DFT results

Calculations on CaSnZnO3 in P4mm with rev-vdW-DF2 yield a mean atomic volume of 15.6 Å^3/atom.
With PBE+U, we obtain for LiSnVF₆ in P312, no. 149 a cell parameter a of 5.316 angstrom and a lattice constant c of 5.212 angstrom.
Calculations on Ge₃N₄ in I-43d, no. 220 (uniaxial strain ∥ [110]: -1.2%) with GGA-PBEsol yield a m_e* of 0.22 m₀.
With PBE+U, we obtain for Gd₂HfRh₅B₂ in P4/mbm, no. 127 a maximum local spin moment of 6.890 μB.
Calculations on MoRu3 in P63/mmc (-1.5% biaxial strain in the (0001) plane) with SevenNet-l3i5 (machine-learned potential) yield an E_strained − E_unstrained of 9.588 meV/atom and a mean in-plane normal stress in the tension-positive convention of -7.463 GPa.
With revPBE+D3(BJ), we obtain for In₃GaTe₄ in P3m1, no. 156 (remark: doubtful: the gap is so narrow that the bands may be inverted) a hole effective mass m_h* harmonically averaged over directions of 0.094 m₀.
With r²SCAN, we obtain for Si in Ia-3, no. 206 a mean atomic volume of 18.4 Å^3/atom. Experimentally, it has a volume of 18.26 Å³/atom (diffraction).
Calculations on WMoSeTe₂S in P3m1, no. 156 with DFT-LDA (remark: doubtful) yield a m_e* of 0.54 m₀.